Simulation summary

formula	symmetry	method	spin moment per Fe atom [μ_B]	measured
CdFe2O4 spinel ferrite	-	PBE+U	3.92	-
β-FeB	-	revTPSS	1.22	ordered moment = 1.1 μB (for Fe, 4 K, magnetisation)
FeGe(OH)6	P1	DFT (LDA)	3.35	-
marcasite FeTe2	-	DFT (r2SCAN)	3.16	-
Ca2Fe2O5	Pnma, orthorhombic	PBE0	3.94	ordered moment = 4.5 μB (for Fe, 4.2 K)